formula	space group	system	method	result	measured
GeSi3	Cm	+0.75% uniaxial strain along [100]	GGA-PBEsol	cell parameter a 20.34 Å; length of lattice vector b 3.883 Å; unit cell dimension c 6.735 Å; crystallographic density D_x 3.122 g cm⁻³; mean distance to the closest neighbouring atom 2.368 Å; shortest Si–neighbor distance in the first coordination shell 2.353 Å	-
ScMn6Sn6	P6/mmm	no spin	GGA-PBEsol	cell parameter a 5.231 Å; unit cell dimension c 8.749 Å; crystallographic density D_x 8.706 g cm⁻³; mean distance to the closest neighbouring atom 2.667 Å	ScMn6Sn6 (P6/mmm): a = 5.465, c = 8.961 Å (powder X-ray diffraction)